With TASK, we obtain for Ga5AlN2Sb4 in P3m1, trigonal a density of states within about 0.4 eV of the Fermi level of 0.103 states/eV per atom.
With DFT (PBEsol), we obtain for Ir2HgGa in P4/mmm a volume of 15.3 Å³/atom.
Calculations on zircon GdVO4 (+1.5% biaxial strain parallel to (100)) with r2SCAN meta-GGA yield a magnetic moment of 1.17 μB/atom.
With r2SCAN meta-GGA, we obtain for Co2NiCu in P21/m, monoclinic (-1.5% uniaxial deformation along [100]) a volume of 10.8 Å³/atom.
With DFT (PBEsol), we obtain for Mo4Ru3Al in Pmmm a formation energy of 0.19 eV/atom.
With HSE06 hybrid DFT, we obtain for TaWMo4CuIr in Pmm2 (+2% biaxial strain in the (010) plane) a computed band gap of 0.00 eV.
With HISS, we obtain for VCo3 in P63/mmc, hexagonal (-3% biaxial strain parallel to (10-10)) a density of states within about 0.4 eV of the Fermi level of 0.275 states/eV per atom.
Calculations on cubic SrTiO3 in Pm-3m with DFT (PBEsol) (remark: doubtful: two programs disagree under PBEsol) yield a reflectance at 589 nm of 23.87 % and an extinction coefficient at 193 nm of 0.748.
With r2SCAN meta-GGA, we obtain for HfZr4Zn in P4/mmm (+0.75% biaxial strain in the (100) plane) a computed band gap of 0.00 eV.
With HSE06 hybrid DFT, we obtain for GaAlPAs in P3m1, trigonal (+1.5% biaxial strain parallel to (0001)) a computed band gap of 1.78 eV.
With DFT (PBEsol), we obtain for tetragonal CsAuBr3 perovskite in I4/mmm (-2.4% biaxial strain in the (001) plane, other dimensions held) an energy relative to the unstrained cell of 7.507 meV/atom and a mean in-plane stress, positive in tension of -1.619 GPa.
Calculations on Co4RhNi in P-6m2 with DFT (PBEsol) yield a bulk modulus of 241 GPa.
Calculations on MoNi3 in P63/mmc, hexagonal with PET-OMat-S (machine-learned potential) yield a volume of 11.8 Å³/atom. In experiments on MoNi3 (Pmmn), the volume is 11.90 Å³/atom (diffraction).
Calculations on Ba2FeO5 in I4mm, tetragonal (parallel spin alignment) with DFT-LDA yield a magnetic moment of 0.25 μB/atom.
With DFT (PBEsol), we obtain for TaRuCoGa in F-43m (+2% biaxial strain in the (111) plane) a magnetic moment of 0.24 μB/atom.
Calculations on Sb2Se3 in P-3m1, trigonal with PBEsol+D3(BJ) yield a bulk modulus of 55 GPa. In experiments on Sb2Se3 (Pnma), the bulk modulus is 30 GPa (powder, pressure-volume equation of state).
Calculations on FePt6Zn in P4/mmm, tetragonal with MACE-MPA-0 (machine-learned potential) yield an elastic constant C44 of 106.3 GPa, a Poisson's ratio (Hill average) of 0.336, a longitudinal speed of sound in a polycrystal of 4.327 km/s, a transverse speed of sound in a polycrystal of 2.150 km/s and an elastic Debye temperature of 290.9 K.
With mBJ, we obtain for CaBi2O6 in P-31m, trigonal (-0.5% biaxial strain parallel to (10-10)) a hole mass (harmonic mean over directions) of 5.023 m_e.
With MACE-MPA-0+D3(BJ) (machine-learned potential), we obtain for CsRbLi2GeO4 in P-1, triclinic a shear modulus (Hill average) of 23.81 GPa, a Young's modulus (Hill average) of 60.37 GPa, a Poisson's ratio (Hill average) of 0.268, a longitudinal speed of sound in a polycrystal of 4.179 km/s, a transverse speed of sound in a polycrystal of 2.353 km/s and an elastic Debye temperature of 310.4 K.
Calculations on Au3Cu in Pmmn, orthorhombic with DFT (PBEsol) yield a formation energy of -0.01 eV/atom. Measurements on Au3Cu (phase not stated) find a formation enthalpy of -16.1 kJ/mol (298 K).
With evGW0@r2SCAN, we obtain for LiLa2AuO2Te2 in P-4m2, tetragonal (in the LiLa2AuO2Se2 lattice) a computed band gap of 2.59 eV.
With r2SCAN meta-GGA, we obtain for PtAuAg2 in R-3m, rhombohedral (under uniaxial strain of +2.4% in the [0001] direction, other dimensions fixed) a density of states within about 0.2 eV of the Fermi level of 0.336 states/eV per atom, a mean Fermi velocity of 9.992 10⁵ m/s and a uniaxial stress, positive in tension of 4.452 GPa.
Calculations on BP in P42/mnm, tetragonal with B3PW91 yield a computed band gap of 1.65 eV. Experiment gives BP (F-43m) a band gap of 2.0 eV (300 K).
With r2SCAN meta-GGA, we obtain for Sc4IrNi2Zn in R-3m, rhombohedral (-0.5% uniaxial deformation along [1-100]) a lattice constant a of 4.526 Å, a lattice constant c of 22.42 Å, a density of 6.927 g/cm³, a mean distance to the nearest neighbour of 2.752 Å, a shortest distance from Sc to its first shell of neighbours of 2.741 Å and a longest distance from Sc to its first shell of neighbours of 3.294 Å.